Calculated properties

SiH2Br adsorbed on Si-terminated C54-TiSi2(111) by RPBE//rev-vdW-DF2 (remark: the same calculation in rev-vdW-DF2 missed its lab check) => ΔEf (vs. SiH4(g), HBr(g), H2(g)) -0.76 eV
amorphous InGaZnO4 (cooled at 3 K/ps), Ga atom (with a share of the trapped electrons; neighbours O at 1.94, 1.94 and 1.96 Å; nearest metal Zn at 2.44 Å; 1.39 Å from the defect) at an O vacancy (charge 0; the missing O was bonded to 1 Ga and 2 Zn; nearest metals Ga at 1.4 Å, Zn at 1.8 Å, Zn at 1.9 Å, Ga at 2.9 Å and Ga at 3.0 Å) by DFT (r2SCAN) (remark: not checked against measurements; a learned potential made the glass; with the core hole its sign may differ) => initial-state chemical shift of the Ga 1s binding energy from its mean in the defect-free film -0.02 eV, initial-state ΔBE(Ga 1s) vs. the same atom without the defect 0.19 eV
CH2C(O)CHC(CH2)O adsorbed on Rh(111) precovered with 3.0 I per nm², 1.01 nm² cell by optB88-vdW//rev-vdW-DF2 (remark: the same calculation in rev-vdW-DF2 missed its lab check on clean surfaces) => ΔEf (vs. CH4(g), H2O(g), H2(g)) 4.65 eV, shift in adsorption energy vs. the clean surface (positive if weaker) 0.26 eV
substitutional nitrogen impurity (N_O) in amorphous In-Ga-Zn-O of composition In:Ga:Zn = 2:1:3, charge -1, as a nitride ion, with N bonded to Ga at 1.86 Å, Zn at 1.90 Å, Zn at 1.98 Å, In at 2.08 Å by DFT (r2SCAN) (remark: a learned potential made the glass) => largest harmonic vibrational wavenumber with only the defect atoms free to move 681 1/cm, QTAIM charge of that N atom -1.55 e
a-SiCN:H (39 at.% H, Si36N22C28H54), reaction Si-C + HF → Si-F + H-C of one molecule with one Si-C bond, reaction at one 1.89 Å bond selected for a low product state, where the attacked Si has 1 H, 1 N and 2 C ligands and the departing C binds 1 H and 3 Si at 90°, 110° and 146° to that bond by rev-vdW-DF2 on r2SCAN+rVV10 geometries (remark: the same calculation in r2SCAN+rVV10 missed its lab check on reaction energies; the glass is a bond-switching model) => overall reaction energy from the free gas molecule and guest-free glass to the product (negative if downhill) -2.42 eV
amorphous In-Ga-Zn oxide (In:Ga:Zn = 1:1:2), O atom (bonded to 1 In and 2 Ga at 1.81 to 2.13 Å), defect-free, quenched sample 2 by HSE06 on r2SCAN geometries (remark: such values missed their lab check; a learned potential made the glass) => ¹⁷O quadrupolar coupling constant C_Q 6.34 MHz
the reaction Ni(cyclo[CCHCHCHCH])(CH2CHCH2)* → Ni(CH2CHCH2)* + cyclo[CCHCHCHCH]* on Ni-terminated δ-Ni2Si(100) (axes b < a < c) by rev-vdW-DF2 (remark: this method missed its lab check) => activation energy (Ea) relative to the adsorbed reactant state 0.54 eV
gas-phase ion-pair formation e⁻ + Ru(allyl)Br(CO) → Ru(allyl)Br⁻ + CO⁺ + e⁻ by B2GP-PLYP-D3(BJ)//ωB97X-D3(BJ) (remark: not checked against measurements) => thermodynamic energy threshold E_thr at 0 K 14.52 eV
Σ51 (117)[1-10] symmetric tilt grain boundary in fluorite CoSi2 by DFT (r2SCAN) (remark: may depend on the cell's size) => smallest distance between two Co atoms 2.56 angstrom, shortest Co-Si contact 2.17 angstrom, smallest distance between two Si atoms 2.29 angstrom
c-C(CHCH3)CHCHCHCH on NiSi(111) with mixed Ni/Si termination by optB88-vdW//rev-vdW-DF2 (remark: the same calculation in rev-vdW-DF2 missed its lab check on binding energies) => harmonic-oscillator adsorption free energy at 10 Pa, 200 °C -0.88 eV, harmonic-oscillator adsorption free energy at 10 Pa, 300 °C -0.59 eV, harmonic-oscillator adsorption free energy at 10 Pa, 400 °C -0.29 eV
gas-phase dissociative ionization e⁻ + ZnCl(OMe) → ZnCl + OCH3⁺ (rearranged) + 2 e⁻ by PBE0-D3(BJ)//ωB97X-D3(BJ) (remark: not checked against measurements) => thermodynamic energy threshold E_thr at 0 K 10.62 eV
polar orthorhombic (Pca21) ZrO2 with Ce on 12.5% of the cation sites, (111) film at +2% biaxial strain, one quasi-random Zr28Ce4O64 cell, single domain, axis 1 the long one and 3 along the polarization as counted from fluorite by r2SCAN+rVV10 (remark: not checked against measurements) => piezoelectric coefficient e33 -1.65 C/m², piezoelectric coefficient e31 -2.40 C/m², piezoelectric coefficient e32 -1.99 C/m², piezoelectric coefficient e15 -0.32 C/m², piezoelectric coefficient e24 0.74 C/m²
Mg-Hf codoped zincblende AlN with 25% and 25% of the cations replaced, respectively, no applied stress, one SQS realization with cell contents Al24Mg12Hf12N48 by HSE06 on r2SCAN+rVV10 geometries (remark: not checked against measurements) => energy relative to the wurtzite-type (B4) structure 99.6 meV per formula unit
NiAl (space group Pm-3m, No. 221), free-standing (110) slab, 0.81 nm thick,, number of atomic layers: 4, T: 300 K, transport axis: [001] by DFT (r2SCAN) (remark: not checked against measurements) => ballistic conductance per unit width at E − EF = -0.2 eV 10.8 G₀/nm, ballistic conductance per unit width at E − EF = -0.1 eV 11.0 G₀/nm, ballistic conductance per unit width at E − EF = +0.1 eV 10.2 G₀/nm, ballistic conductance per unit width at E − EF = +0.2 eV 9.91 G₀/nm
gas-phase dissociation Cu(nacnac)(PH3) → Cu(PH3) + nacnac, nacnac: N,N'-dimethyl-2,4-pentanediiminato by r2SCAN-D4//ωB97X-D3(BJ) (remark: not checked against measurements) => bond dissociation energy D_0 4.27 eV
Pd2Al3 (space group P-3m1), interstitial Al, in an open site, not as a dumbbell, lowest such form found by PBEsol + dilute-defect thermodynamics (remark: not checked against measurements) => apparent defect formation energy at 300 °C, stoichiometric composition 0.47 eV, Arrhenius formation energy at 300 °C in Al-rich material (0.2 at.% excess Al) 0.22 eV, Arrhenius formation energy at 300 °C in Pd-rich material (0.2 at.% excess Pd) 0.78 eV
reaction 4 Ru(tmm)(CO)3(g) + 95/3 Al(CH3)3(g) + 16/3 H2(g) → Ru4Al13(s) + 56/3 AlH(CH3)2(g) + 8 C2H2(g) + 12 CO(g) + 173/3 CH3(g), tmm: trimethylenemethane by ωB97M-V with measured sublimation enthalpies and rev-vdW-DF2's formation energy of the solid (remark: this method missed its lab check) => ΔH_298K for the reaction 121.23 eV
amorphous In-Ga-Zn oxide (In:Ga:Zn = 2:3:1), In atom (with a share of the trapped electrons; neighbours O at 2.12, 2.17, 2.33, 2.38 and 2.53 Å; nearest metal Zn at 2.70 Å; 2.52 Å from the defect) at interstitial H (charge -1; as a hydroxyl; nearest metals Ga at 2.3 Å, Ga at 2.4 Å, Ga at 2.5 Å, In at 2.5 Å and In at 2.8 Å) by HSE06 on r2SCAN geometries (remark: such values missed their lab check, which had only other elements; a learned potential made the glass; it may ionize in a larger cell; metals trap two of the electrons, and in HSE06 such forms are almost never as stable as charge +1; the sign means little, as η is near 1) => ¹¹⁵In quadrupolar coupling constant C_Q -181 MHz, quadrupole asymmetry parameter η 0.84
reaction Ru(tmm)(CO)3* → Ru(CH2C(CH)CH2)(CO)3* + H* on Ru/Si-terminated CsCl-type RuSi(110), tmm: trimethylenemethane by optB88-vdW//rev-vdW-DF2 (remark: the same calculation in rev-vdW-DF2 missed its lab check; the barrier may be too low, as DFT didn't follow the whole path) => activation energy (Ea) relative to the adsorbed reactant state 1.00 eV, transition-state energy relative to the gas-phase reactant 0.44 eV
the gas-phase reaction BMe2(OMe) → BHMe2 + HCHO by ωB97M-V//PBE0-D3(BJ) (remark: not checked against measurements) => enthalpy of reaction at 298 K 231.8 kJ/mol, free energy change ΔG for the reaction at 298 K, 1 bar 184 kJ/mol, free energy change ΔG for the reaction at 500 K, 1 bar 151 kJ/mol, free energy change ΔG for the reaction at 700 K, 1 bar 118 kJ/mol
single N-for-Ti substitution 0.2 Å under the mixed Si–Ti termination of Ti5Si3(0001), relaxed N position: off-site by BEEF-vdW on rescaled rev-vdW-DF2 geometries (remark: the same calculation in rev-vdW-DF2 missed its lab check on pure metals) => substitution energy E_sub with NH3 gas minus 3/2 H2 as the N reservoir and solid Ti as the Ti reservoir -0.69 eV, segregation energy E_seg with respect to the same type of site at a depth of 5.1 Å (negative if this site is favoured) -1.79 eV
Ni2In3 (space group P-3m1, No. 164) by DFT (r2SCAN) => a-axis length 4.384 angstrom, c-axis lattice parameter 5.289 angstrom [lab value: a = 4.39 Å (experimental value quoted from a crystallographic compilation)]
glassy Ga2O3, O atom (neighbours Ga at 1.86 Å (which has 4 O), Ga at 1.90 Å (4 O), Ga at 1.94 Å (5 O)), defect-free quenched configuration #4, spectral broadening 1 eV, measured ZnO peak used as the energy calibration standard by LAK with a full core hole on r2SCAN geometries (remark: not checked against measurements; a learned potential made the glass) => O K-edge absorption intensity at the top of peak 1 of 2 (as a cross section) 1.71 Mb, X-ray absorption cross-section σ at the 2nd of 2 O K-edge peaks 0.93 Mb
gaseous BH3, at 10 Pa with 100 Pa N2 as the bath gas by ωB97M(2)//PBE0-D3(BJ) (remark: not checked against measurements) => log10 of the equilibrium share of formula units existing as monomer at 100 °C -6.2, log10 of the equilibrium share of formula units existing as monomer at 200 °C -3.7, log10 of the equilibrium share of formula units existing as monomer at 300 °C -2.1, log10 of the equilibrium share of formula units existing as monomer at 400 °C -1.0
amorphous In-Ga-Zn oxide (In:Ga:Zn = 1:1:4), In atom (bonded to 5 O at 2.00 to 2.29 Å), defect-free, quenched sample 3 by HSE06 on r2SCAN geometries (remark: such values missed their lab check, which had only other elements; a learned potential made the glass) => ¹¹⁵In quadrupolar coupling constant C_Q -213 MHz
neutral Ne atom interacting with a neutral Tc atom in vacuum, energetically lowest electronic state obtained by scalar-relativistic r2SCAN => HOMO energy at 0.5 Å -4.61 eV, HOMO energy at 0.6 Å -4.25 eV, HOMO energy at 0.7 Å -3.99 eV, HOMO energy at 0.8 Å -3.74 eV, HOMO energy at 0.9 Å -3.48 eV, HOMO energy at 1 Å -3.51 eV
the gas-phase dissociation MoF4Cl → MoF3Cl + F by B2GP-PLYP-D3(BJ)//ωB97X-D3(BJ) (remark: not checked against measurements) => bond dissociation energy D_0 3.89 eV
Cu(111)/LaSi2(100) interface (fcc/ThSi2 structure), stacking from bottom to top, 22:2 coincidence cell, strain ≤ 2.5%, close-packed rows rotated by 12° from one crystal to the next by DFT (r2SCAN) (remark: an idealized interface) => interplanar distance across the Cu/LaSi2 interface (Cu lower, LaSi2 upper) 2.27 angstrom, shortest Cu-Si distance between the lower Cu and the upper LaSi2 2.30 angstrom, shortest Cu-La distance between the lower Cu and the upper LaSi2 2.77 angstrom
gaseous Ti(C5Me5)Br3 by PBE0-D3(BJ) => dipole moment 5.93 D, highest occupied molecular orbital eigenvalue, ε_HOMO -7.07 eV, theoretical E_LUMO − E_HOMO 4.49 eV, E_ZPE 595.2 kJ/mol, absolute entropy at 298 K (standard state) 601 J/(mol K), harmonic frequency of the mode with the highest IR intensity 353 1/cm
CHOH adsorbed on N/Ti-terminated TiN(100) by rev-vdW-DF2 => closest C(ads)–N(surf) contact 1.43 angstrom, closest C(ads)–Ti(surf) contact 2.16 angstrom, closest O(ads)–Ti(surf) contact 2.22 angstrom, length of the C–H bond in the adsorbed state 1.11 angstrom, length of the C–O bond in the adsorbed state 1.50 angstrom, length of the O–H bond in the adsorbed state 0.98 angstrom
gas-phase dissociation BMe(NMe3) → BMe + NMe3 by r2SCAN-D4//ωB97X-D3(BJ) (remark: not checked against measurements) => bond dissociation energy D_0 0.67 eV
amorphous InGaO_x (In/Ga = 1/5), O atom (bonded to 1 In and 2 Ga; 3.17 Å from the defect) at an O vacancy (charge 0; the missing O was bonded to 3 Ga; nearest metals Ga at 1.5 Å, Ga at 1.8 Å, Ga at 2.1 Å, Ga at 3.2 Å and Ga at 3.5 Å) by HSE06 on r2SCAN geometries (remark: such values missed their lab check; a learned potential made the glass) => ¹⁷O quadrupolar coupling constant C_Q 5.37 MHz